DFT results

Mo4Pd5Pt3 in C2 by DFT-PBEsol -> enthalpy of formation -0.3 eV per atom
Sr5N2Se2 in C2/m by DFT (r2SCAN) -> enthalpy of formation -1.4 eV per atom
La4MgIn3 in R-3m by mBEEF (remark: doubtful: it includes the strain energy of another functional's geometry) -> enthalpy of formation -0.5 eV per atom
Pt2Pd8Sn in C2/m by MACE-MPA-0 (machine-learned potential) -> enthalpy of formation -0.2 eV per atom
Ti2NbGe2 in P4/mbm by hybrid DFT (HSE06) (remark: doubtful: it includes the strain energy of another functional's geometry) -> enthalpy of formation -0.7 eV per atom
Pd2B in Pnnm by MACE-MPA-0 (machine-learned potential) -> enthalpy of formation -0.3 eV per atom
Cd2Zn3S3Se2 in R3m by hybrid DFT (HSE06) (remark: doubtful: it includes the strain energy of another functional's geometry) -> enthalpy of formation -0.8 eV per atom
Pb2SeTe in P4/nmm by hybrid DFT (HSE06) -> enthalpy of formation -0.5 eV per atom
In2Al2PAs3 in Cmm2 by DFT (r2SCAN) -> enthalpy of formation -0.5 eV per atom
FeRuCoNi in Fmmm by DFT-PBEsol -> enthalpy of formation 0.1 eV per atom
Mg4Zn3O7 in Imm2 by DFT-PBEsol -> enthalpy of formation -2.2 eV per atom
Pd2Cu7 in P-31m by hybrid DFT (HSE06) (remark: doubtful: it includes the strain energy of another functional's geometry) -> enthalpy of formation -0.1 eV per atom
Ga7Te10 in R32 by hybrid DFT (HSE06) (remark: doubtful: it includes the strain energy of another functional's geometry) -> enthalpy of formation -0.4 eV per atom; vs measured: formation enthalpy -958 kJ/mol (relying on a tabulated enthalpy of Ga₂Te₃, at 298 K, by the electromotive force method)
AuN2Se in P-1 by OFR2 (remark: doubtful: it includes the strain energy of another functional's geometry) -> enthalpy of formation 0.0 eV per atom
TlNbOF4 in C2 by DFT (r2SCAN) -> enthalpy of formation -2.9 eV per atom
TiW3O8 in P2 by vdW-DF-cx (remark: doubtful: it includes the strain energy of another functional's geometry) -> enthalpy of formation -2.3 eV per atom